Computed values

With r2SCAN, we obtain for EuZnIO6 [P312] a net magnetic moment μ of 0.67 Bohr magnetons per atom. Calculations on Cu1 Mn5 O24 P6 [P1] with r2SCAN+U yield a net magnetic moment μ of 0.39 Bohr magnetons per atom. With r2SCAN+U+rVV10, we obtain for the sodium manganese tin chloride Na2MnSnCl6 [R3] a basal-plane hole effective mass of 2.3 m_e and a hole mass parallel to the c-axis of 1.8 m_e. Calculations on CuClF10 [P21/c] with r2SCAN+rVV10 yield a mh* (2° from a*) of 17 m_e. Calculations on intermetallic SrZn2Ga2 [I4/mmm] with r2SCAN yield a volume-normalized absorption cross section of a small nanosphere in water (400–700 nm) of 15 μm²/μm³ and a volume-normalized absorption cross section of a small nanosphere in water (700–1350 nm) of 7.6 μm²/μm³. Calculations on Sm6TcO12 [R-3] with r2SCAN yield a CBM effective mass of 6.30 m_e. Calculations on KAmGeS4 [P21] with r2SCAN+rVV10 yield a net magnetic moment μ of 0.86 Bohr magnetons per atom. With r2SCAN, we obtain for intermetallic Zr6Fe2In [Immm] a 4d-projected electron count per Zr site in the occupied bands of 3.1, an occupied Zr 4d band centre relative to EF of -1.58 eV, a 3d-projected electron count per Fe site in the occupied bands of 6.8, an occupied Fe 3d band centre relative to EF of -2.23 eV, a 5s-projected electron count per In site in the occupied bands of 1.2 and an occupied In 5s band centre relative to EF of -6.19 eV. Calculations on the niobium telluride NbTe4 [P4/ncc] with r2SCAN+rVV10 (remark: metallic, and in good metals electrons carry most of the heat) yield a ratio of bulk to shear moduli (K/G) of 1.64, a compressional wave velocity of 3.36 km s⁻¹, a transverse sound velocity of 1.95 km s⁻¹, a Debye sound velocity vD of 2.16 km s⁻¹, a ΘD of 208 K and a κ_min of 0.42 W m⁻¹ K⁻¹. With r2SCAN, we obtain for the calcium magnesium fluoride CaMgF4 [C2/c] a ratio of bulk to shear moduli (K/G) of 1.97, a compressional wave velocity of 6.70 km s⁻¹, a transverse sound velocity of 3.69 km s⁻¹, a Debye sound velocity vD of 4.11 km s⁻¹, a ΘD of 531 K and a κ_min of 1.5 W m⁻¹ K⁻¹. Calculations on Ag2 Cu1 N4 O12 [P-1] with r2SCAN yield a net magnetic moment μ of 0.05 Bohr magnetons per atom. With r2SCAN, we obtain for intermetallic RuInSn [P4/nmm] a spectral position of the reflectivity minimum of 560 nm and a reflectance at the local minimum of the reflection spectrum of 40 %. Calculations on Ag2HfSn [P4/mmm] with r2SCAN yield an average volume per atom of 19.7 Å^3/atom. With r2SCAN, we obtain for SrHg4F10 [I4/m] an EFG Vzz (Sr) of 0.036 ×10²¹ V/m², a Sr quadrupolar asymmetry parameter ηQ of 0.00, a magnitude of the Sr quadrupole coupling constant of 0.267 MHz and a highest ν_NQR(Sr) of 0.045 MHz. Calculations on the potassium plutonium tin fluoride KPuSn2F8 [P-1] with r2SCAN yield a VB effective density of states at 300 K of 4.6e+21 per cm³, an energy separation to the next valence band of the same spin of 0.00 eV and an absolute energy difference between the majority- and minority-spin VBMs of 2.24 eV. With r2SCAN shifted to the HSE06 gap, we obtain for NbTe3O9 [Cc] a refractive index in the long-wavelength limit of 2.23, an optical dielectric constant of 4.96, a real part of the complex refractive index at 589 nm of 2.08, a long-wavelength birefringence of 0.293, a birefringence at 589 nm of 0.466 and a direct absorption onset at α = 1 μm⁻¹ of 1.45 eV. Calculations on Ag1 B1 O2 [C2/c] with r2SCAN+rVV10 yield a slope of Eg versus pressure of 4.2 meV/GPa, a calculated slope of Eg versus the natural logarithm of volume of -0.33 eV, a calculated volume deformation potential of the minimum direct band gap of -0.98 eV and a B of 79.8 GPa. With r2SCAN, we obtain for the palladium mercury selenide Pd5HgSe [P4/mmm] an interband ε2 averaged over 800–2500 nm of 50. With HSE06, we obtain for the barium palladium hafnium oxide Ba2PdHfO6 [Fm-3m] a calculated minimum direct band gap of 2.89 eV, a calculated SOC-corrected band gap of 2.85 eV and a calculated direct band gap with SOC of 2.85 eV. With r2SCAN, we obtain for MgNbPtCu [F-43m] a closest Mg–Pt contact distance of 2.72 Å and a closest Nb–Cu contact distance of 2.72 Å. Calculations on intermetallic Y6NiBi2 [P-62m] with r2SCAN+rVV10 yield a 11 component of the elastic stiffness tensor in Voigt notation of 109 GPa, a 12 component of the elastic stiffness tensor in Voigt notation of 40.6 GPa, a 13 component of the elastic stiffness tensor in Voigt notation of 41.2 GPa, a 33 component of the elastic stiffness tensor in Voigt notation of 97.0 GPa and a 44 component of the elastic stiffness tensor in Voigt notation of 45.3 GPa. Calculations on the cesium scandium neptunium selenide Cs3Sc2NpSe6 [C2/m] with r2SCAN+rVV10 shifted to the HSE06 gap yield an index of refraction at 589 nm for light polarized perpendicular to the ab-plane of 2.44, a 589 nm refractive index along an indicatrix axis inclined at 8° to a of 2.80 and an index of refraction at 8° to the b-axis for a wavelength of 589 nm of 2.97. With r2SCAN, we obtain for N1 Nb1 O1 [P1] a calculated minimum direct band gap of 2.03 eV. Measurements on N1 Nb1 O1 (P21/c) find a band gap of 2.1 eV (film). Calculations on the francium lead fluoride FrPbF5 [Imma] with r2SCAN yield an energy separation between the two highest valence bands of 0.06 eV.